Computed values

compound & space group & system & functional & result & experiment \\
\hline
orthorhombic dicesium pentasulfide (Cs$_2$S$_5$) & P2$_1$2$_1$2$_1$ & - & a fit to the RPA's screening (on r2SCAN's bands) & inverse range of the screening 1.20 Å⁻¹ & - \\
B20 RuGe & - & - & QSGW with the vertex & band gap by QSGW with the vertex 0.23 eV; least direct gap by QSGW with the vertex 0.35 eV & band gap = 0.15 eV (B20 cubic, ceramic, electrical resistivity) \\
monoclinic Na$_4$ZnTeO$_6$ & C2 & - & a photodiode's simulation (drift-diffusion, with HSE06's gap and AMSET on r2SCAN's bands) & photodiode bandwidth 2.43 GHz; bandwidth-efficiency product 2.43 GHz; saturation current density 124.5 A/cm²; quantum efficiency at 248 nm 100 % & - \\
MgTi3N4 & Cmmm & - & r2SCAN & ratio of the second-greatest to the greatest of the three principal plasma energies 1; share of sunlight that a flat surface absorbs 49 %; transmittance of daylight through a film 200 nm thick 1 %; plasmonic quality −ε1/ε2 at 555 nm 0.00; reflectance at 555 nm 19 %; contrast of the reflectance between polarisations at 555 nm 5 points & - \\
triclinic radium arsenide RaAs$_8$ & P-1 & - & r2SCAN & density 5.49 g/cm³; energy above competing phases 1 meV/atom; cohesive energy 3.05 eV/atom & - \\
hexagonal Mg6IrBi2 & P-62m & - & r2SCAN & net magnetic moment 0.00 μB per atom & - \\
rhombohedral gallium arsenide Ga$_6$As & R-3m & - & r2SCAN & volume 22.9 Å³ per atom & - \\
tetragonal AgCuCdSnSe$_4$ & I-4 & (112) surface & r2SCAN+rVV10 & surface energy 0.55 J/m² & - \\
orthorhombic zirconium niobium boride ZrNbB$_2$ & Amm2 & - & r2SCAN & shear modulus 173 GPa; Young's modulus 410 GPa & - \\
hexagonal intermetallic Zr$_3$In & P6$_3$/mmc & (30-31) surface & r2SCAN & work function 3.91 eV & - \\
orthorhombic scandium mercury nitride Sc$_2$HgN & Cmcm & - & r2SCAN, quasi-harmonic to first order & mean linear thermal expansion at 300 K by r2SCAN 10.74 10⁻⁶/K; mean linear thermal expansion from 300 to 1000 K by r2SCAN 11.8 10⁻⁶/K; mean Grüneisen parameter at 300 K by r2SCAN 1.61; thermal pressure coefficient at 300 K by r2SCAN 3.60 MPa/K & - \\
Hf3C2O & C2/m & - & r2SCAN & transmittance of daylight through a film 10 nm thick 58 %; plasmonic quality −ε1/ε2 at 633 nm 1.15; reflectance at 633 nm 67 %; contrast of the reflectance between polarisations at 633 nm 12 points; mean ε2 of the transitions between bands from 800 to 2500 nm 25.0; mean absorption of a small sphere in water from 400 to 700 nm 32.5 μm² per μm³ & - \\